Calculated properties

At the DFT (r2SCAN) level, VNbN2 [Pmm2, #25] (1 + 1 superlattice) shows a DOS near EF (about ±0.4 eV) of 0.156 states/eV per atom. At the r2SCAN+SOC level, In2VTi3Hf2C2 [Fmmm, #69] shows a DOS near EF (about ±0.4 eV) of 0.728 states/eV per atom. According to DFT (r2SCAN), Cu2Rh3Ca2B4 [Fmmm, #69] has a DOS near EF (about ±0.4 eV) of 0.348 states/eV per atom. At the r2SCAN+rVV10 level, Mn2LaGe2 [Fmmm, #69] shows a DOS near EF (about ±0.4 eV) of 0.489 states/eV per atom, a DOS spin polarization near EF of -46.63 % and a largest on-site spin moment of 3.978 Bohr magnetons. As measured, Mn2LaGe2 (I4/mmm) has an ordered moment of 3 μB (for Mn, 2 K, neutron diffraction). According to DFT (PBEsol), CaPdGa2Sn [Fmm2] has a DOS near EF (about ±0.4 eV) of 0.349 states/eV per atom. At the HISS level, Zn4Au4MgLiBa2 [C2/m, #12] shows a DOS near EF (about ±0.4 eV) of 0.376 states/eV per atom. According to optPBE-vdW, HgPdYGe2 [F222, #22] has a DOS near EF (about ±0.4 eV) of 0.316 states/eV per atom. According to r2SCAN+rVV10, ordered PbGe0.5Si0.5Te4 [C2/m, #12] has a DOS near EF (about ±0.4 eV) of 0.344 states/eV per atom. At the HISS level, Al3Pd2Ag2 [Imm2, #44] (remark: doubtful: it relaxed to a cell whose proportions differ from the given one's by over 8%) shows a DOS near EF (about ±0.4 eV) of 0.258 states/eV per atom and an E_mix (ref. Ag4Al3 and Pd4Al3, both Immm) of -41.22 meV atom⁻¹. At the DFT (r2SCAN) level, GeIn4STe6 [P-3m1, #164] (on the lattice of GeAs4STe6) shows a DOS near EF (about ±0.4 eV) of 0.293 states/eV per atom. At the DFT (PBEsol) level, Mo2WRu3Ni6 [C2/m] (-1.2% biaxial strain in the (001) plane) shows a DOS near EF (about ±0.4 eV) of 0.871 states/eV per atom, an elastic strain energy of 6.501 meV atom⁻¹ and a mean in-plane normal stress in the tension-positive convention of -7.205 GPa. According to DFT-LDA, CoIr5 [P4/mmm, #123] has a DOS near EF (about ±0.4 eV) of 1.112 states/eV per atom, a DOS spin polarization near EF of -4.53 % and a largest on-site spin moment of 1.109 Bohr magnetons. At the DFT (PBEsol) level, ordered Cd0.75Hg0.25TlCl [I-42m, #121] shows a DOS near EF (about ±0.4 eV) of 0.099 states/eV per atom. According to HISS, CsRbPdCuCl6 [I-4m2] has a DOS near EF (about ±0.4 eV) of 0.199 states/eV per atom. According to HSE06+D3(BJ), AgTa2Cl12 [P-1, #2] has a DOS near EF (about ±0.4 eV) of 0.184 states/eV per atom. According to TASK, GeMoO4 [I41md, #109] has a DOS near EF (about ±0.4 eV) of 0.150 states/eV per atom, a DOS spin polarization near EF of 100 % and a largest on-site spin moment of 1.904 Bohr magnetons.